Benchmark for GdMn6Sn6 (P6/mmm)

Lattice constant a
- calculated, PBE+U: 5.46 Å
- experiment: 5.54 Å (hexagonal HfFe6Ge6 type, single crystal, single-crystal X-ray diffraction)
- experiment: 5.535 Å

Lattice constant c
- calculated, PBE+U: 9.004 Å
- experiment: 9.032 Å (hexagonal HfFe6Ge6 type, single crystal, single-crystal X-ray diffraction)
- experiment: 9.029 Å

Net moment
- calculated, PBE+U: 0.446 μB/atom
- experiment: 0.4385 μB (saturation moment per atom, 2 K, saturation magnetization)